DFT results

Task: estimate the the RPA on formation and cohesion (on r²SCAN's orbitals) result for SiSeS (Ima2).
Answer: ACFDT-RPA formation energy -0.63 eV atom⁻¹ and E_coh (RPA) 3.82 eV atom⁻¹

Q: What does PBEsol give for the (011) surface of VCr2C2 (Cmcm) (no spin)?
A: The WF is 4.19 eV.

Q: What does r²SCAN+D4 give for P₄Se₅ (211) (Pna2₁)?
A: The surface formation energy is 0.17 J/m².

Task: estimate the r²SCAN+DMFT at 600 K with a fixed double counting, paramagnetic result for La₃Ni₂In₃ (P6̄2m) (double counting: fixed, bands: r2scan, kelvin: 600).
Answer: energy gap from paramagnetic DMFT 0.0 eV, DMFT mass renormalization 1.07, largest long-lived local moment along one axis in paramagnetic DMFT 0.03 μB and highest DMFT-calculated instantaneous local moment along the quantization axis 0.97 μB

Task: estimate the G₀W₀@HSE06 with spin-orbit coupling result for CsLi2Bi (Pmmn).
Answer: E_inv (G0W0, negative for inverted bands) 1.14 eV and classification margin from one-shot GW 1.14 eV

Task: estimate the r²SCAN+rVV10 result for Ge₅Te₆ (R3̄m).
Answer: shear elastic modulus 10 GPa and Young's modulus E 29 GPa

Q: What does r²SCAN give for TiMoAs₂ (Pmc2₁)?
A: The formation energy is -0.66 eV atom⁻¹.

Task: estimate the r²SCAN result for BiMg₂FeO₆ (R3).
Answer: calculated density 6.07 g/cm^3, energy relative to competing phases 31 meV atom⁻¹ and cohesive energy of the solid 4.67 eV atom⁻¹

Task: estimate the HSE06 result for LiH3As2O7 (C2/m).
Answer: theoretical E_g^dir 5.84 eV

Q: What does the RPA on formation and cohesion (on r²SCAN's orbitals) give for MgZrO₃ (R3̄) (remark: from hcp Zr)?
A: The ACFDT-RPA formation energy is -3.36 eV atom⁻¹.

Q: What does r²SCAN give for MgCuAs (P4/nmm)?
A: The formation energy is -0.43 eV atom⁻¹.

Experimentally, Sr4NiRe2O12 (R-3m) has a volume of 12.41 Å³/atom (diffraction).
Q: What does r²SCAN give for Sr₄NiRe₂O₁₂ (R3̄m)?
A: The mean atomic volume is 12.4 Å3/atom.

Task: estimate the r²SCAN+U result for K4Ni3O6 (P1).
Answer: magnetic moment 0.00 μB per atom

Q: What does the RPA on formation and cohesion (on r²SCAN's orbitals) give for Tl₃Bi (P6₃/mmc)?
A: The E_coh (RPA) is 2.33 eV atom⁻¹ and the ACFDT-RPA formation energy is -0.03 eV atom⁻¹.

In the lab, Sr2CoGe2O7 (P-421m) shows a saturation moment per atom of 0.275 μB (in a saturating field, along c, 1.4 K, pulsed-field magnetization).
Q: What does r²SCAN give for Sr2CoGe2O7 (P-421m)?
A: The magnetic moment is 0.00 μB per atom.

Task: estimate the r²SCAN result for TaCo₄Be₃ (P4/mmm).
Answer: shear elastic modulus 123 GPa and Young's modulus E 311 GPa